Ni₇AuSn₈ (#164); DFT-PBEsol; elastic constant C33: 214.9 GPa; elastic constant C44: 76.63 GPa; Poisson's ratio (Hill average): 0.321; longitudinal speed of sound in a polycrystal: 4.546 km/s; transverse speed of sound in a polycrystal: 2.335 km/s; elastic Debye temperature: 300.3 K
C₁₀H₁₀Fe (#14), at 3 GPa; rVV10; lowest optical phonon at the zone centre (negative if imaginary): 65.74 cm⁻¹
Pt₄CoRhCu₈ (#10); DFT-r2SCAN; net magnetic moment: 0.19 μB per atom
Ta7Cr (C2/m); PET-OMat-S (machine-learned potential) (remark: without LO-TO splitting); highest zone-center phonon frequency: 203 cm⁻¹
CrB-type manganese monoboride, +3% biaxial strain in the (001) plane; DFT-HSE06; net magnetic moment: 1.34 μB per atom [observed: unstrained MnB (Cmcm): saturation moment per atom 0.77 μB (10 K, vibrating-sample magnetometry)]
Ti₂MoPt (#123); DFT (LDA); volume: 14.9 Å³ per atom
B₅P₂AsSb₂ (#160); PET-MAD-S 1.6 (machine-learned potential); bulk modulus: 133 GPa
TiCu₄ (#87), +1.5% biaxial strain in the (001) plane; mBEEF; density of states within about 0.2 eV of the Fermi level: 0.463 states/eV per atom